Computed values

GGA-PBEsol run on NiAs-type MoN (space group P63/mmc) finished: density of states N(E) averaged over approximately EF ± 0.2 eV = 0.464 states/eV per atom
GGA-PBEsol run on Ba2ZrTiO6 (space group Fm-3m), +0.5% biaxial strain in the (001) plane finished: electron band mass = 0.60 m0
PET-OMAD-S (machine-learned potential) run on TiSnS4 (space group I-4, no. 82), +1.5% uniaxial strain along [001] finished: strain energy Es = 0.268 meV atom⁻¹, uniaxial stress (+ tensile, − compressive) = 0.218 GPa
r²SCAN run on HgP4 (space group P2_1/c, no. 14) finished: shear sound speed (polycrystalline) = 2.103 km/s, θD^el = 250.2 K
GGA-PBEsol run on Ni3Fe (space group R-3m, no. 166), +2% uniaxial strain along [11-20] finished: V/N = 10.6 Å³/atom [experimental value: unstrained Ni3Fe (Pm-3m): volume 11.14 Å³/atom (diffraction)]
HSEsol run on ZnHgSe2 (space group P-4m2, no. 115) finished: computed minimum vertical band gap = 0.911 eV
DFT-LDA run on cubic CsPbBr3 (space group Pm-3m) finished: electron band mass = 0.16 m0
MACE-MPA-0 (machine-learned potential) run on Mg7SSe6 (space group Imm2) finished: B0 = 50 GPa
PET-MAD-S 1.6 (machine-learned potential) run on cubic Rb2S, at 1.5 GPa finished: V/N = 36.2 Å³/atom [experimental value: Rb2S (Fm-3m) at ambient pressure: volume 37.31 Å³/atom (diffraction)]
optB88-vdW run on ReWTe4 (space group P-6m2, no. 187) finished: computed band gap = 0.00 eV
GGA-PBEsol run on L12 TiCo3 (remark: doubtful) finished: density of states N(E) averaged over approximately EF ± 0.2 eV = 1.284 states/eV per atom, spin polarisation of the electronic states near the Fermi level = -47.67 %
PW91 run on Li4H3O3I (space group P21/m) finished: ΔEf = -1.67 eV/atom
GGA-PBE run on zinc-blende GaAs, -1% biaxial strain in the (001) plane (remark: doubtful: the gap is so narrow that the bands may be inverted) finished: orientationally averaged effective hole mass (harmonic average) = 0.038 m0 [experimental value: unstrained GaAs (F-43m): hole mass 0.5 m_e (averaged)]
GGA-PBE run on MgCaCl4, two-dimensional crystal finished: electron affinity = 2.71 eV
optB88-vdW run on ZrSe2 (space group Fm-3m, no. 225) (remark: doubtful) finished: density of states N(E) averaged over approximately EF ± 0.2 eV = 0.436 states/eV per atom
r²SCAN run on GaAl3Sb2As2 (space group Pm), +2% uniaxial strain along [010] (remark: without LO-TO splitting) finished: top zone-centre optical mode = 353 1/cm
LAK run on PtGe (space group P6_3/mmc, no. 194) finished: density of states N(E) averaged over approximately EF ± 0.2 eV = 0.385 states/eV per atom, Fermi-surface average of vF = 9.104 10⁵ m/s
GGA-PBEsol run on ScTaO4 (space group Pmn21) (remark: without LO-TO splitting) finished: top zone-centre optical mode = 981 1/cm
GGA-PBE run on NbHf3O8 (space group P2/m), +3% uniaxial strain along [010], other dimensions held finished: strain energy Es = 14.10 meV atom⁻¹, uniaxial stress (+ tensile, − compressive) = 12.02 GPa
rev-vdW-DF2 run on PbSi2S (space group Cm) finished: density of states N(E) averaged over approximately EF ± 0.4 eV = 0.280 states/eV per atom
GGA-PBE run on Ta5FeB4 (space group P-3m1, no. 164) finished: computed k-mesh bandgap (can be wider than the actual bandgap, values under 0.1 eV given as 0) = 0.00 eV
SevenNet-l3i5 (machine-learned potential) run on Ru2Rh (space group Immm, no. 71) finished: V/N = 14.0 Å³/atom
GGA-PBE run on YSc2In2N5 (space group Amm2, no. 38) (remark: doubtful: it includes the strain energy of another functional's geometry) finished: E − E(I4mm ordering) = -1.379 meV atom⁻¹
GGA-PBEsol run on ZrMoN2 (space group P-3m1, no. 164), +2% uniaxial strain along [1-100] finished: V/N = 10.9 Å³/atom
PBE+U run on RbMn2F5 (space group Imma, no. 74) finished: magnetic moment per atom = 0.00 μ_B/atom
GGA-PBEsol run on matlockite (PbFCl), -3% biaxial strain in the (100) plane, other dimensions held (remark: without LO-TO splitting) finished: top zone-centre optical mode = 307 1/cm
PBE+D3 run on InAl2P3 (space group P3m1) finished: V/N = 22.2 Å³/atom
GGA-PBEsol run on Hf2ZrTiS8 (space group P-42m, no. 111) finished: V/N = 19.3 Å³/atom
GGA-PBEsol run on TiNbCN (space group P3m1) finished: V/N = 10.5 Å³/atom
GGA-PBE run on InGaAlP3 (space group Cm, no. 8), Cm order with 57% unlike pairs finished: ρ = 3.730 g/cm^3, avg. NN distance rNN = 2.408 angstrom, length of lattice vector a = 6.924 angstrom, b-axis length = 12.00 angstrom, unit-cell edge length c = 6.925 angstrom, lattice angle β of the conventional cell = 109.5 °
PET-MAD-S 1.6 (machine-learned potential) run on Pb2Si3Ge5 (space group I-4m2) finished: GH = 31.48 GPa, Hill-averaged Young's modulus = 80.62 GPa, elastic modulus C11 = 107.3 GPa, elastic modulus C12 = 33.10 GPa, elastic modulus C13 = 44.96 GPa, elastic modulus C33 = 90.48 GPa
GGA-PBEsol run on RhCo3 (space group P-6m2, no. 187), +2.4% uniaxial strain along [0001] finished: magnetic moment per atom = 0.00 μ_B/atom